calcium tantalum oxynitride (space group Pmc21), geometry optimized with r2SCAN
functional: LAK
calculated electronic band gap: 2.25 eV
expt.: CaTaO2N (perovskite, Pnma): band gap 2.4 eV

marcasite-type As2Os
functional: r2SCANh
calculated electronic band gap: 1.28 eV
expt.: optical gap 0.9 eV (298 K, approximate, diffuse reflectance)

EuGa2Se4 (space group Fddd)
functional: vdW-DF3-opt2
calculated electronic band gap: 0.00 eV

magnesium oxide, geometry optimized with r2SCAN
functional: PBE0
calculated electronic band gap: 7.28 eV
expt.: band gap 7.8 eV (direct)

selenium dioxide (space group P42/mbc)
functional: r2SCAN+D3
calculated electronic band gap: 4.05 eV

palladium thiophosphate (space group P-3m1)
functional: r2SCAN0
calculated electronic band gap: 3.56 eV
expt.: band gap 2.2 eV

orthoferrite TmFeO3
functional: r2SCAN+rVV10
remark: 4f levels left out
calculated electronic band gap: 1.62 eV

A15 SnV3
functional: rVV10
calculated electronic band gap: 0.00 eV
expt.: band gap 0 eV (a metal, no gap)

chalcopyrite silver aluminum selenide (space group I-42d)
functional: r2SCAN+D4
calculated electronic band gap: 1.82 eV
expt.: band gap 2.55 eV (chalcopyrite)

HgCl2 (space group Pnma)
functional: RPBE
remark: it relaxed far from the starting structure
calculated electronic band gap: 3.43 eV
expt.: band gap 4.4 eV

rutile magnesium fluoride
functional: HSE06
calculated electronic band gap: 9.39 eV
expt.: band gap 12.0 eV

lithium gallate (space group Pna21), geometry optimized with r2SCAN
functional: QSGW with the vertex
calculated electronic band gap: 7.34 eV
expt.: band gap 5.6 eV (powder, optical band gap)

Ga3Ge2Nd3O10S3 (space group P-62c), geometry optimized with r2SCAN
functional: G0W0 from HSE06
remark: 4f levels left out
calculated electronic band gap: 5.68 eV

terbium scandate (space group Pnma)
functional: HSE06+D3
remark: 4f levels left out
calculated electronic band gap: 6.41 eV
expt.: TbScO3 (Pnma): optical gap 5.61 eV (extrapolated as a direct edge, at an unstated temperature, by spectroscopic ellipsometry, on a film)

S3TaTl (space group Pnma), geometry optimized with r2SCAN
functional: evGW0
calculated electronic band gap: 1.42 eV
expt.: optical gap 0.78 eV (at an unstated temperature)

MgGa2S4 (space group C2/c)
functional: PBE+D3
calculated electronic band gap: 2.09 eV